DFT results

At the DFT (PBEsol) level, Li2CdPbBr6 (R3) (remark: without LO-TO splitting) shows a highest zone-center phonon of 240 cm-1.

At the SevenNet-0+D3(BJ) (machine-learned potential) level, SnBr2I2 (C2/c) (remark: without LO-TO splitting) shows a highest zone-center phonon of 243 cm-1.

According to MACE-MPA-0 (machine-learned potential), Ga5AlAs4Sb2 (Pmm2) (in the unit cell of Ga5AlP4Sb2) (remark: without LO-TO splitting) has a highest zone-center phonon of 369 cm-1.

At the MACE-MPA-0 (machine-learned potential) level, Ti2AlAg (P4/mmm) (remark: without LO-TO splitting) shows a highest zone-center phonon of 265 cm-1.

According to r2SCAN meta-GGA, SiO2 (C2) (remark: without LO-TO splitting) has a highest zone-center phonon of 1206 cm-1. Experimentally, SiO2 (rutile (stishovite), P42/mnm) has a highest zone-centre phonon of 967 cm⁻¹ (Raman scattering).

According to DFT (PBEsol), Mg2BiS (R-3m) (remark: without LO-TO splitting) has a highest zone-center phonon of 308 cm-1.

At the DFT (PBEsol) level, WNbSi (Pmmn) (remark: without LO-TO splitting) shows a highest zone-center phonon of 396 cm-1.

At the DFT (PBEsol) level, Sr3Hf2PbO9 (P-3m1) (on the lattice of Ba3Hf2PbO9) (remark: without LO-TO splitting) shows a highest zone-center phonon of 789 cm-1.

According to SG4, ordered In0.25Al0.75P (P3m1) (remark: without LO-TO splitting) has a highest zone-center phonon of 453 cm-1.

At the r2SCAN meta-GGA level, Rb2SeCl4IBr (I4mm) (ε_biax = -1.2% in the (110) plane) (remark: without LO-TO splitting) shows a highest zone-center phonon of 266 cm-1.

At the DFT (PBEsol) level, Mg3ZnO4 (C2/m) (+1.5% biaxial strain in the (100) plane) (remark: without LO-TO splitting) shows a highest zone-center phonon of 534 cm-1.

At the DFT (PBEsol) level, MgTe (F-43m) (+4.5% shear deformation between [001] and [110]) (remark: without LO-TO splitting) shows a highest zone-center phonon of 240 cm-1. In the lab, unstrained MgTe (phase not stated) shows a zone-centre TO phonon of 235 cm⁻¹ (300 K, Raman spectroscopy).

At the DFT (PBEsol) level, Mg2Cu3S4Te (R3m) (uniaxial strain ∥ [0001]: +3%, transverse dimensions constant) (remark: without LO-TO splitting) shows a highest zone-center phonon of 389 cm-1.

According to PET-OMat-S (machine-learned potential), SrMn2Sb2 (P-3m1) (remark: not the ground state; doubtful: it relaxed to a cell whose proportions differ from the given one's by over 8%; without LO-TO splitting) has a highest zone-center phonon of 190 cm-1.

According to r2SCAN meta-GGA, Li2HgSiS2Se2 (C2) (remark: without LO-TO splitting) has a highest zone-center phonon of 517 cm-1.

At the bond-order (force field) level, ordered Cd0.5Zn0.5Te (Pmm2) (ε_biax = +2% in the (001) plane) (remark: without LO-TO splitting) shows a highest zone-center phonon of 232 cm-1.